formula & symmetry & case & observed & theory & remark & result \\
\hline
GdPdIn & Pnma & - & - & r2SCAN & the magnetic order is undecided & maximum local magnetic moment 7.11 μB; saturation magnetic polarisation J$_s$ 0.00 T; magnitude of the spin polarization at the Fermi level 0.00 %; FM stabilisation energy against the most favourable competing order -4 meV per magnetic atom \\
In$_7$V$_8$WO$_{28}$ & C2 & - & - & r2SCAN+U & - & average volume per atom 13.3 Å³ per atom \\
tetragonal dizinc titanate & - & interstitial magnesium & - & r2SCAN, against HSE06's band edges & - & deepest defect energy level (above the VBM or below the CBM, whichever is closer) 0.62 eV \\
Na$_2$BeSiO$_4$ & Pca2$_1$ & - & - & HSE06 & - & computed lowest direct bandgap 6.64 eV \\
CuSn$_2$As$_3$(010) & Cc & - & - & r2SCAN & - & work function φ 4.69 eV \\
CuAlCr$_4$S$_8$ & F$\bar{4}$3m & - & - & r2SCAN & - & bulk modulus B 98 GPa \\
GdRu$_4$Sn$_4$Sb$_2$(100) & I$\bar{4}$2m & - & - & r2SCAN & - & surface energy per unit area 1.39 J m-2 \\
Rb2SnAs2 & Ibam & - & - & r2SCAN+rVV10 & - & computed E$_{gap}$ 1.21 eV \\
Sc3Ni2Ir & P-3m1 & - & - & r2SCAN+rVV10 & - & ΔE$_f$ -0.69 eV atom⁻¹ \\
Bi$_2$(SeO$_3$)$_2$(SeO$_4$) & C2/c & tin dopant on a bismuth site & - & the study of a defect (r2SCAN, against HSE06's band edges) & - & defect formation energy at mid-gap under the most favorable growth conditions 2.20 eV \\
HfCrB$_4$ & Pbam & - & - & r2SCAN & - & average volume per atom 8.9 Å³ per atom \\
NaLi$_2$PS$_4$ & I$\bar{4}$2m & - & - & r2SCAN & - & bulk modulus B 31 GPa \\
CaY$_2$O$_4$ & Fd$\bar{3}$m & - & - & HSE06 & - & computed lowest direct bandgap 5.93 eV \\
calcite-type aluminium orthoborate & R$\bar{3}$c & - & - & a learned potential, quasi-harmonic to first order, on a structure that the potential relaxed and DFT didn't & - & average linear thermal expansion coefficient at room temperature (machine-learning potential) 5.1 ppm/K; average coefficient of linear thermal expansion between 300 and 1000 K from a machine-learned interatomic potential 7.0 ppm/K; MLIP-predicted mode-averaged Gruneisen parameter at room temperature 1.16; (∂P/∂T)_V at room temperature from a machine-learned interatomic potential 3.36 MPa/K; lattice thermal expansion coefficient (1/a)(da/dT) at room temperature with an ML potential 3.2 ppm/K; coefficient of thermal expansion in the b direction at room temperature calculated with a machine learning interatomic potential 3.2 ppm/K \\
GaAlO$_3$ & Pna2$_1$ & - & - & r2SCAN+rVV10 & - & bulk modulus B 214 GPa \\
ZrNiH3 & Cmcm & (011) surface, no spin & - & r2SCAN & - & surface energy per unit area 1.47 J m-2 \\
Mg$_2$Zn$_3$SeS$_4$ & I$\bar{4}$m2 & - & - & r2SCAN & - & bulk modulus B 67 GPa \\
Ta3Nb13 & Amm2 & (011) surface & - & r2SCAN & - & surface energy per unit area 2.41 J m-2 \\
Ta$_3$S$_2$ & I4/mmm & without spin polarization & Ta3S2 (Aem2): volume 18.05 Å³/atom (diffraction) & r2SCAN+D4 & - & average volume per atom 17.6 Å³ per atom \\
Ca$_{16}$Sn$_{15}$AsO$_{48}$ & P$\bar{1}$ & - & - & r2SCANh & - & computed E$_{gap}$ 0.66 eV \\
Nb$_2$Te & P4/nmm & - & - & r2SCAN+D4 & - & rigidity modulus 33 GPa; E 84 GPa \\
Sr$_4$Cu$_2$O$_7$ & P2$_1$/c & - & - & r2SCAN+rVV10 & - & magnetic moment 0.00 μB per atom \\
HfCl & R-3m & - & - & r2SCAN+D4 & - & ΔE$_f$ -1.52 eV atom⁻¹ \\
Pd9Tl2Sb & I4mm & - & - & r2SCAN & - & average volume per atom 16.5 Å³ per atom \\
Sc$_{11}$Mg$_9$Ni$_4$ & Cmmm & - & - & r2SCAN+rVV10 & the magnetic order is undecided & magnetic moment 0.00 μB per atom \\
PdGa & P2$_1$3 & - & - & LDA & - & bulk modulus B 170 GPa \\
YZr$_5$N$_4$ & C2/m & - & - & r2SCANh & - & density 6.62 g/cm³; E$_{hull}$ (compound itself excluded from the hull) 79 meV atom⁻¹ \\
potassium metaniobate(011) & Amm2 & - & - & r2SCAN+rVV10 & may be polar & surface energy per unit area 1.02 J m-2 \\
Hg$_2$ZnO$_3$ & Cmc2$_1$ & - & - & r2SCAN & - & density 9.26 g/cm³; E$_{hull}$ (compound itself excluded from the hull) 115 meV atom⁻¹; cohesive energy per atom 2.52 eV atom⁻¹; DOS at the Fermi level 0.02 per eV per atom \\
Nd$_3$CuGa$_3$ & C2/m & - & - & r2SCAN & - & average volume per atom 23.8 Å³ per atom \\
TbScS$_3$ & Pnma & - & - & r2SCAN & - & bulk modulus B 82 GPa \\
titanium trisulphide & P2$_1$/m & - & - & r2SCAN+D4 & - & bulk modulus B 41 GPa \\